DFT results

Crystal & Symmetry & System & experiment & Method & Remark & Result \\
\hline
Cu2CdGeTe4 & I-42m & -1.6% uniaxial strain along [001] & - & r²SCAN+D3(BJ)-ATM & - & E(ε) − E(0) 0.847 meV per atom; uniaxial tensile stress (negative in compression) -0.584 GPa \\
B2 TiIr & - & - & - & AM05 & - & mean density of states in a window of roughly ±0.2 eV centred on E$_{F}$ 1.666 states/eV per atom; ΔE (vs. Cmmm phase) 108.2 meV per atom \\
titanium molybdenum nitride (TiMoN$_{2}$) & I4$_{1}$/amd & cell parameters taken from TiNbN$_{2}$ & - & r²SCAN+rVV10 & - & theoretical band-gap energy 0.00 eV \\
CIN & R3m & under 2 GPa & CIN (R3m) at ambient pressure: highest zone-centre phonon = 2172 cm⁻¹ (78 K, Raman) & PET-MAD-S 1.6+D3(BJ) (machine-learned potential) & without LO-TO splitting & ω$_{max}$(Γ) 2154 1/cm \\
LuAlNb2O8 & Cm & on the lattice of LuGaNb2O8 & - & r2SCAN meta-GGA & without LO-TO splitting & ω$_{max}$(Γ) 892 1/cm \\
intermetallic Ba$_{2}$AgCu & R3m & - & - & MACE-MPA-0 (machine-learned potential) & - & mean atomic volume 40.6 Å³ per atom \\
Mg4Rh3Ni & R-3m & - & - & HSE06 hybrid DFT & - & mean density of states in a window of roughly ±0.2 eV centred on E$_{F}$ 0.360 states/eV per atom \\
strontium cobalt silicide (SrCoSi) & P4/nmm & - & - & r2SCAN meta-GGA & - & phonon resistivity ρ$_{ph}$ perpendicular to c at T = 300 K 19.61 μΩ·cm; phonon-limited resistivity along the c axis at 300 K 14.88 μΩ·cm; electron-phonon mass enhancement parameter λ 0.173; electron mean free path λ (300 K) 13.03 nm \\
niobium arsenide (NbAs) & I4$_{1}$md & under biaxial strain of +1% in the (110) plane & - & CHGNet 0.3.0 (machine-learned potential) & - & E(ε) − E(0) 1.573 meV per atom; mean in-plane stress σ$_{∥}$ (positive = tensile) 1.310 GPa \\
B$_{2}$NAs & P$\bar{4}$m2 & +1.6% strain along the [001] axis, no transverse cell relaxation & - & HSE06 hybrid DFT & - & average nearest-neighbor distance 1.781 Å; shortest N–X distance (X in the first shell) 1.713 Å; distance from N to its farthest first-shell neighbor 1.713 Å \\
AlBN$_{2}$ & P3m1 & - & - & rSCAN & - & theoretical band-gap energy 4.92 eV \\
intermetallic HfRhPdCu & Pmmm & - & - & vdW-DF3-opt1 & - & mean density of states in a window of roughly ±0.2 eV centred on E$_{F}$ 0.222 states/eV per atom; average v$_{F}$ 3.423 10⁵ m/s \\
HgZnSSe & R3m & under biaxial strain of -1% in the (0001) plane & - & HSE06 hybrid DFT & - & theoretical minimum direct band gap 0.628 eV \\
intermetallic In$_{2}$Sc$_{2}$Zr & I4/mmm & - & - & SevenNet-l3i5 (machine-learned potential) & - & mean atomic volume 24.4 Å³ per atom \\
Sc$_{2}$ZnGeN$_{4}$ & I$\bar{4}$ & - & - & PET-OMAD-S (machine-learned potential) & - & lowest zone-center optical phonon frequency (negative if imaginary) 168.6 1/cm \\
Zn$_{5}$Se$_{2}$S$_{2}$Te & Imm2 & - & - & TASK & - & electron effective mass m* 0.20 m₀ \\